Calculated properties

RPBE gives α-cristobalite SiO2 (P41212) a VRH shear modulus G of 40.19 GPa, a Young's modulus (Voigt–Reuss–Hill average) of 77.25 GPa, a second-order elastic constant C$_{11}$ of 71.35 GPa, a second-order elastic constant C$_{12}$ of 7.43 GPa, a second-order elastic constant C$_{13}$ of 2.09 GPa and a second-order elastic constant C$_{33}$ of 52.43 GPa. When it is measured, the shear modulus is 39.1 GPa (α-cristobalite, 298 K, isotropic average), the Young's modulus is 65.2 GPa (low cristobalite), the C11 is 59.4 GPa (single crystal, Brillouin scattering), the C12 is 3.8 GPa (single crystal, Brillouin scattering), the C13 is -4.4 GPa (single crystal, Brillouin scattering) and the C33 is 42.4 GPa (single crystal, Brillouin scattering). PET-OMAD-S (machine-learned potential) gives TaNbCN (Cm, No. 8) a VRH shear modulus G of 166.1 GPa, a Young's modulus (Voigt–Reuss–Hill average) of 417.4 GPa, a ν$_{H}$ of 0.257, a longitudinal acoustic velocity (polycrystalline average) of 6.682 km s⁻¹, a transverse wave speed c$_{T}$ in a polycrystalline solid of 3.823 km s⁻¹ and an elastic-constant Debye temperature T$_{D}$ of 569.4 K. GGA-PBEsol gives AlBNAs (P3m1, No. 156) a VRH shear modulus G of 102.2 GPa, a Young's modulus (Voigt–Reuss–Hill average) of 250.7 GPa, a second-order elastic constant C$_{11}$ of 335.3 GPa, a second-order elastic constant C$_{12}$ of 77.92 GPa and a second-order elastic constant C$_{13}$ of 52.00 GPa. PET-OMAD-S+D3(BJ) (machine-learned potential) predicts that Al2AsSb (P3m1) has a VRH shear modulus G of 29.28 GPa, a Young's modulus (Voigt–Reuss–Hill average) of 75.92 GPa, a second-order elastic constant C$_{11}$ of 101.5 GPa, a second-order elastic constant C$_{12}$ of 45.02 GPa, a second-order elastic constant C$_{13}$ of 36.01 GPa and a second-order elastic constant C$_{33}$ of 123.3 GPa. PET-OMAD-S (machine-learned potential) gives PtAgCu$_{2}$ (R-3m, No. 166) a VRH shear modulus G of 56.78 GPa, a Young's modulus (Voigt–Reuss–Hill average) of 152.6 GPa, a second-order elastic constant C$_{11}$ of 268.8 GPa, a second-order elastic constant C$_{12}$ of 125.1 GPa, a second-order elastic constant C$_{13}$ of 107.8 GPa and a second-order elastic constant C$_{33}$ of 251.0 GPa. PET-OMat-S (machine-learned potential) gives Si$_{8}$C$_{3}$Ge$_{5}$ (Cm, No. 8) a VRH shear modulus G of 56.39 GPa and a Young's modulus (Voigt–Reuss–Hill average) of 140.0 GPa. MACE-MPA-0 (machine-learned potential) predicts that VZrC$_{2}$ (P4/mmm, No. 123) has a VRH shear modulus G of 151.6 GPa, a Young's modulus (Voigt–Reuss–Hill average) of 376.9 GPa, a second-order elastic constant C$_{11}$ of 430.9 GPa, a second-order elastic constant C$_{12}$ of 190.7 GPa, a second-order elastic constant C$_{13}$ of 100.6 GPa and a second-order elastic constant C$_{33}$ of 552.9 GPa. GGA-PBEsol predicts that RbYS$_{2}$ (R-3m, No. 166) has a VRH shear modulus G of 28.79 GPa, a Young's modulus (Voigt–Reuss–Hill average) of 71.59 GPa, a second-order elastic constant C$_{11}$ of 90.15 GPa, a second-order elastic constant C$_{12}$ of 24.85 GPa and a second-order elastic constant C$_{13}$ of 26.37 GPa. LDA gives SrPbSe2 (R-3m) (on the lattice of CaPbSe2) a VRH shear modulus G of 34.58 GPa, a Young's modulus (Voigt–Reuss–Hill average) of 90.10 GPa, a second-order elastic constant C$_{11}$ of 119.0 GPa, a second-order elastic constant C$_{12}$ of 40.73 GPa and a second-order elastic constant C$_{13}$ of 65.52 GPa. PET-OMat-S (machine-learned potential) predicts that Bi-I has a VRH shear modulus G of 11.02 GPa, a Young's modulus (Voigt–Reuss–Hill average) of 29.18 GPa, a second-order elastic constant C$_{11}$ of 54.23 GPa, a second-order elastic constant C$_{12}$ of 21.13 GPa, a second-order elastic constant C$_{13}$ of 15.76 GPa and a second-order elastic constant C$_{33}$ of 39.32 GPa. Experiment gives it a shear modulus of 12 GPa (static), a Young's modulus of 31.7 GPa (298 K), a C11 of 63.7 GPa (trigonal, single crystal, 298 K, adiabatic), a C12 of 24.4 GPa (single crystal, ultrasonic pulse echo), a C13 of 24.9 GPa (290 K, ultrasonic pulse echo overlap) and a C33 of 38.11 GPa (single crystal, ultrasonic pulse echo). PET-MAD-S 1.6 (machine-learned potential) gives TiTaAl2 (Amm2) a VRH shear modulus G of 44.54 GPa and a Young's modulus (Voigt–Reuss–Hill average) of 119.5 GPa. SevenNet-l3i5 (machine-learned potential) predicts that MgHgF4 (Cmmm) has a VRH shear modulus G of 17.07 GPa and a Young's modulus (Voigt–Reuss–Hill average) of 47.56 GPa. PET-OMat-S+D3(BJ) (machine-learned potential) gives Rb$_{2}$PdC$_{2}$ (P-3m1, No. 164) (at the lattice parameters of K$_{2}$PdC$_{2}$) a VRH shear modulus G of 15.59 GPa, a Young's modulus (Voigt–Reuss–Hill average) of 42.24 GPa, a second-order elastic constant C$_{11}$ of 51.01 GPa, a second-order elastic constant C$_{12}$ of 35.10 GPa, a second-order elastic constant C$_{13}$ of 20.90 GPa and a second-order elastic constant C$_{33}$ of 250.0 GPa. PET-MAD-S 1.6 (machine-learned potential) predicts that Ca$_{2}$AgPb (Amm2, No. 38) has a VRH shear modulus G of 20.25 GPa, a Young's modulus (Voigt–Reuss–Hill average) of 50.59 GPa, a ν$_{H}$ of 0.249, a longitudinal acoustic velocity (polycrystalline average) of 3.269 km s⁻¹, a transverse wave speed c$_{T}$ in a polycrystalline solid of 1.889 km s⁻¹ and an elastic-constant Debye temperature T$_{D}$ of 203.4 K. PET-OMat-S+D3(BJ) (machine-learned potential) predicts that ordered InSe$_{0.75}$S$_{0.25}$ (Cm, No. 8) has a VRH shear modulus G of 15.79 GPa, a Young's modulus (Voigt–Reuss–Hill average) of 39.79 GPa and a ν$_{H}$ of 0.260. PET-OMat-S (machine-learned potential) gives GaTaC$_{2}$ (P6$_{3}$mc, No. 186) a VRH shear modulus G of 55.82 GPa, a Young's modulus (Voigt–Reuss–Hill average) of 149.2 GPa, a second-order elastic constant C$_{11}$ of 260.7 GPa, a second-order elastic constant C$_{12}$ of 136.4 GPa, a second-order elastic constant C$_{13}$ of 88.03 GPa and a second-order elastic constant C$_{33}$ of 231.8 GPa. Stillinger-Weber (force field) gives HgCd7S6Te2 (P3m1) a VRH shear modulus G of 30.97 GPa, a Young's modulus (Voigt–Reuss–Hill average) of 78.63 GPa, a second-order elastic constant C$_{11}$ of 98.84 GPa, a second-order elastic constant C$_{12}$ of 37.04 GPa, a second-order elastic constant C$_{13}$ of 33.59 GPa and a second-order elastic constant C$_{33}$ of 105.6 GPa. PET-MAD-S 1.6 (machine-learned potential) gives InAlSb2 (R3m) a VRH shear modulus G of 22.35 GPa, a Young's modulus (Voigt–Reuss–Hill average) of 57.74 GPa, a second-order elastic constant C$_{11}$ of 80.07 GPa, a second-order elastic constant C$_{12}$ of 31.24 GPa, a second-order elastic constant C$_{13}$ of 26.30 GPa and a second-order elastic constant C$_{33}$ of 87.82 GPa. MACE-MPA-0 (machine-learned potential) predicts that Ta2Nb5N7 (C2/m) has a VRH shear modulus G of 72.85 GPa and a Young's modulus (Voigt–Reuss–Hill average) of 197.2 GPa. SevenNet-l3i5 (machine-learned potential) gives CaPbF$_{4}$ (R-3m, No. 166) a VRH shear modulus G of 28.57 GPa, a Young's modulus (Voigt–Reuss–Hill average) of 75.33 GPa, a second-order elastic constant C$_{11}$ of 98.58 GPa, a second-order elastic constant C$_{12}$ of 49.84 GPa, a second-order elastic constant C$_{13}$ of 53.53 GPa and a second-order elastic constant C$_{33}$ of 113.6 GPa. MACE-MPA-0 (machine-learned potential) predicts that NaSb (P4/mmm, No. 123) (at the lattice parameters of NaPb) has a VRH shear modulus G of 11.78 GPa, a Young's modulus (Voigt–Reuss–Hill average) of 29.80 GPa, a second-order elastic constant C$_{11}$ of 44.10 GPa, a second-order elastic constant C$_{12}$ of 9.66 GPa, a second-order elastic constant C$_{13}$ of 7.98 GPa and a second-order elastic constant C$_{33}$ of 51.31 GPa. SevenNet-l3i5+D3(BJ) (machine-learned potential) predicts that GaNO4 (I-4) has a VRH shear modulus G of 19.25 GPa, a Young's modulus (Voigt–Reuss–Hill average) of 51.32 GPa, a second-order elastic constant C$_{11}$ of 85.15 GPa, a second-order elastic constant C$_{12}$ of 19.04 GPa, a second-order elastic constant C$_{13}$ of 47.14 GPa and a second-order elastic constant C$_{33}$ of 64.65 GPa. GGA-PBEsol gives InGa$_{2}$Sb$_{2}$As (Imm2, No. 44) (remark: doubtful) a VRH shear modulus G of 28.40 GPa, a Young's modulus (Voigt–Reuss–Hill average) of 72.31 GPa, a ν$_{H}$ of 0.273, an empirically estimated Vickers hardness of 4.289 GPa, a longitudinal acoustic velocity (polycrystalline average) of 4.036 km s⁻¹ and a transverse wave speed c$_{T}$ in a polycrystalline solid of 2.256 km s⁻¹. PET-OMAD-S (machine-learned potential) predicts that In$_{4}$GaAlN$_{6}$ (Cm, No. 8) has a VRH shear modulus G of 63.73 GPa and a Young's modulus (Voigt–Reuss–Hill average) of 167.0 GPa.